InCuMg (F-43m, No. 216); DFT (r2SCAN); density 5.615 g/cm³; mean distance to the nearest neighbour 2.690 Å; lattice constant a 6.212 Å; mean distance from the Cu site to its 8 nearest neighbours 2.690 Å
TaIrRhZn (I-4m2), -0.75% uniaxial strain along [001]; OFR2; volume 14.5 Å³ per atom
SrIn2Se4 (I422); r2SCAN+D3(BJ); lowest optical phonon at the zone centre (negative if imaginary) 45.88 cm⁻¹; mean electronic relative permittivity 6.165; long-wavelength refractive index (mean over directions) 2.483; birefringence (extraordinary less ordinary index) 0.357
SnCuYSe2S (Cc, No. 9), biaxially strained by +1.2% in the (100) plane; DFT (PBEsol); volume 22.7 Å³ per atom
TaAlCa2O6 (Fm-3m, No. 225); DFT (r2SCAN); energy of formation -3.31 eV per atom
zinc-blende CdS (F-43m), +1% uniaxial strain along [110]; DFT (PBEsol); volume 24.9 Å³ per atom [experimental value: unstrained CdS (F-43m): volume = 24.81 Å³/atom (diffraction)]
Ru2O5 (C2/m, No. 12); DFT (PBEsol); lowest optical phonon at the zone centre (negative if imaginary) 171.9 cm⁻¹
CaSi2 (P4332); DFT (r2SCAN); energy of formation -0.38 eV per atom [experimental value: CaSi2 (R-3m): formation enthalpy = -151 kJ/mol]
Al3P2Sb (Cm); PET-OMAD-S (machine-learned potential); lowest optical phonon at the zone centre (negative if imaginary) 53.98 cm⁻¹
Ag2Y2TeSSe2 (Cm, No. 8); DFT (PBEsol) (remark: doubtful); mean electronic relative permittivity 10.18; long-wavelength refractive index (mean over directions) 3.191
Al4PAs2Sb (P-4m2, No. 115); TPSS; energy of formation -0.40 eV per atom
La4Sr3O9 (R32, No. 155); r2SCAN+D4; calculated smallest direct gap 3.535 eV